Crystal  Space group  System  expt.  Theory  Remark  Result
double perovskite Sr$_2$NiMoO$_6$  I4/m  -  ordered moment 1.88 μB (for Ni, 20 K, neutron powder diffraction); Sr2NiMoO6 (I4/m): band gap 2.1 eV (nanostructure, optical absorption)  B3LYP  -  calculated width of the largest electronic gap close to E$_F$ 3.102 eV; calculated HOMO-LUMO gap 3.102 eV; max. atomic spin moment m$_s$ 1.686 Bohr magnetons
Al3GaO6  R3  -  Al3GaO6 (alloy, R-3c): band gap 7.88 eV (film, XPS energy-loss onset)  HSE  -  calculated width of the largest electronic gap close to E$_F$ 6.727 eV; calculated HOMO-LUMO gap 6.727 eV
AlScInN3  P3m1  neutral Al vacancy, 24-atom cell  -  HSE  doubtful: the moment doesn't fit the electron count, so bands are partly filled on this k-mesh  calculated width of the largest electronic gap close to E$_F$ 1.318 eV; calculated HOMO-LUMO gap 0.000 eV; total magnetic moment per cell 1.999 Bohr magnetons; max. atomic spin moment m$_s$ 0.439 Bohr magnetons
GeSi3  P3m1  -  -  GGA-PBEsol  -  calculated width of the largest electronic gap close to E$_F$ 0.218 eV; calculated HOMO-LUMO gap 0.218 eV
rhombohedral Ag$_3$AsS$_3$  R3c  neutral S vacancy (V$_\text{S}$), 28-atom cell  undoped Ag3AsS3 (R3c): optical gap 2.01 eV (with the transitions taken as indirect, at an unstated temperature, from a Tauc plot)  HSE06@PBE  -  calculated width of the largest electronic gap close to E$_F$ 1.485 eV; calculated HOMO-LUMO gap 1.485 eV
monoclinic ordered Cd$_{0.5}$Zn$_{0.5}$WO$_4$  P2  F dopant on an O site (F$_\text{O}$) (site 2 of 4), 12.5% F  -  HSE03  -  calculated width of the largest electronic gap close to E$_F$ 2.867 eV; calculated HOMO-LUMO gap 0.828 eV; total magnetic moment per cell 1 Bohr magnetons; max. atomic spin moment m$_s$ 0.814 Bohr magnetons
tetragonal TlAlF$_4$  P4/mmm  -  -  HSE  -  calculated width of the largest electronic gap close to E$_F$ 5.509 eV; calculated HOMO-LUMO gap 5.509 eV
monoclinic Cr$_2$F$_5$  C2/c  -  ordered moment 2.66 μB (for Cr, 2 K, neutron powder diffraction)  HSEsol  -  calculated width of the largest electronic gap close to E$_F$ 2.484 eV; calculated HOMO-LUMO gap 2.484 eV; max. atomic spin moment m$_s$ 3.068 Bohr magnetons
Cu2InAlO4  P-3m1  neutral Cu-on-In antisite, 32-atom cell  -  HSE  -  calculated width of the largest electronic gap close to E$_F$ 1.156 eV; calculated HOMO-LUMO gap 0.479 eV; total magnetic moment per cell 2 Bohr magnetons; max. atomic spin moment m$_s$ 0.890 Bohr magnetons
tetragonal ordered Cd$_{0.5}$Zn$_{0.5}$S  P$\bar{4}$m2  -  -  GGA-PBE  -  calculated width of the largest electronic gap close to E$_F$ 1.312 eV; calculated HOMO-LUMO gap 1.312 eV
4H-SnS$_2$  -  P dopant on a S site (P$_\text{S}$) (site 1 of 2), 1 in 16  undoped SnS2 (4-layer polytype, P63mc): band gap 2.22 eV (optical absorption)  HSEsol  doubtful  calculated width of the largest electronic gap close to E$_F$ 0.434 eV
rhombohedral Cs$_4$CdAsP  R3m  Bi dopant on a Cd site (Bi$_\text{Cd}$), 1 in 4  -  GGA-PBEsol  -  calculated width of the largest electronic gap close to E$_F$ 0.310 eV; calculated HOMO-LUMO gap 0.310 eV
tetragonal ordered Mg$_{0.5}$Cd$_{0.5}$F$_2$  P4/mmm  neutral Mg vacancy (V$_\text{Mg}$), 24-atom cell  -  GGA-PBEsol  -  calculated width of the largest electronic gap close to E$_F$ 4.177 eV; calculated HOMO-LUMO gap 0.000 eV
orthorhombic ordered Hf$_{0.25}$Ti$_{0.75}$O$_2$  Immm  neutral Ti vacancy (V$_\text{Ti}$) (site 2 of 2), 36-atom cell  -  HSE  doubtful: the cell, or its vacuum, may be too small for this result  calculated width of the largest electronic gap close to E$_F$ 1.315 eV; max. atomic spin moment m$_s$ 0.895 Bohr magnetons
2H-GaCuO2  P63/mmc  -  GaCuO2 (delafossite): optical gap 3.6 eV (direct absorption edge)  r²SCAN  -  calculated width of the largest electronic gap close to E$_F$ 1.315 eV; calculated HOMO-LUMO gap 1.315 eV
orthorhombic ordered Cd$_{0.25}$Zn$_{0.75}$O  Amm2  Cu dopant on a Zn site (Cu$_\text{Zn}$) (site 2 of 2), 16.7% Cu  Cd0.25Zn0.75O (alloy, P63mc): band gap 2.46 eV (film, near-band-edge luminescence)  HSEsol  -  calculated width of the largest electronic gap close to E$_F$ 1.639 eV; calculated HOMO-LUMO gap 1.639 eV; total magnetic moment per cell 1 Bohr magnetons; max. atomic spin moment m$_s$ 0.778 Bohr magnetons
trigonal ordered W$_{0.5}$Mo$_{0.5}$Se$_{0.5}$Te$_{1.5}$  P3m1  -  -  HSE06@PBE  doubtful: the step to a band edge, which was taken from another method's bands, may not hold here  calculated width of the largest electronic gap close to E$_F$ 1.089 eV; calculated HOMO-LUMO gap 1.089 eV
trigonal Bi$_3$Te$_2$Se  P3m1  -  -  HSE  -  calculated width of the largest electronic gap close to E$_F$ 0.409 eV; calculated HOMO-LUMO gap 0.409 eV
rhombohedral ordered Sn$_{0.2}$Si$_{0.8}$C  R3m  -  -  r2SCAN+rVV10  -  calculated width of the largest electronic gap close to E$_F$ 1.024 eV; calculated HOMO-LUMO gap 1.024 eV
monoclinic ordered AlAs$_{0.5}$Sb$_{0.5}$  Cm  neutral Sb vacancy (V$_\text{Sb}$) (site 1 of 2), 32-atom cell  -  GGA-PBE  -  calculated width of the largest electronic gap close to E$_F$ 0.574 eV; calculated HOMO-LUMO gap 0.224 eV
cubic CdSe  F$\bar{4}$3m  -  band gap 1.7 eV (zincblende, 300 K)  HSE06@PBE  -  calculated width of the largest electronic gap close to E$_F$ 1.233 eV; calculated HOMO-LUMO gap 1.233 eV
GaAlO3  R-3  -  GaAlO3 (alloy, R-3c): band gap 6.45 eV (film, XPS energy-loss onset)  GGA-PBE  -  calculated width of the largest electronic gap close to E$_F$ 4.126 eV; calculated HOMO-LUMO gap 4.126 eV
tetragonal In$_2$GaP$_3$  I$\bar{4}$m2  S dopant on a P site (S$_\text{P}$) (next to 4 In), 1 in 15  -  MS2  -  calculated width of the largest electronic gap close to E$_F$ 1.106 eV; calculated HOMO-LUMO gap 0.000 eV
PbSb2O3S3  Cm  neutral Pb-on-Sb antisite, 27-atom cell  -  r²SCAN  -  calculated width of the largest electronic gap close to E$_F$ 1.642 eV; calculated HOMO-LUMO gap 0.000 eV